DFT results

- Ba3Zn3Bi4 (Pnma): r²SCAN E_form -0.65 eV/atom
- Hf2TaC (P21/m): r²SCAN volume 16.7 Å^3/atom
- Zr3Cu5 (P1): r²SCAN density 7.77 g/cm³, formation energy with respect to competing phases 50 meV/atom, cohesive energy 4.70 eV/atom, Fermi-level density of states 0.68 per eV per atom
- Ag6Au2Te3S (C2): HSE06 calculated electronic band gap 0.64 eV
- Cu3Au-type Pd3Pb: GGA-PBEsol E_form -0.30 eV/atom; vs experiment: formation enthalpy = -118 kJ/mol (give or take 0.032, by direct synthesis calorimetry)
- ScFeSi (P-62m): r²SCAN density 4.57 g/cm³, formation energy with respect to competing phases 17 meV/atom, cohesive energy 5.04 eV/atom, Fermi-level density of states 0.36 per eV per atom
- RuIr3O8 (Immm): r²SCAN highest magnetic moment on any atom 0.49 μ_B, magnetization 0.05 T, magnitude of the spin polarization at the Fermi level 9 %, min(E_non-FM) − EFM 9 meV per magnetic atom
- Ru2VO4F2 (Pnnm): r2SCAN+U volume 11.0 Å^3/atom
- Ni3In2O6 (C2/m): r²SCAN G-modulus 73 GPa, tensile modulus 188 GPa
- LuCr2Mo5O12 (R3): r2SCAN+U G-modulus 73 GPa, tensile modulus 196 GPa
- Y2Cu3As4 (I4/mmm): r2SCAN+rVV10 E_form -0.52 eV/atom
- AgMn2AlTe4 (I-4): r2SCAN+rVV10 magnetization M 0.00 Bohr magnetons per atom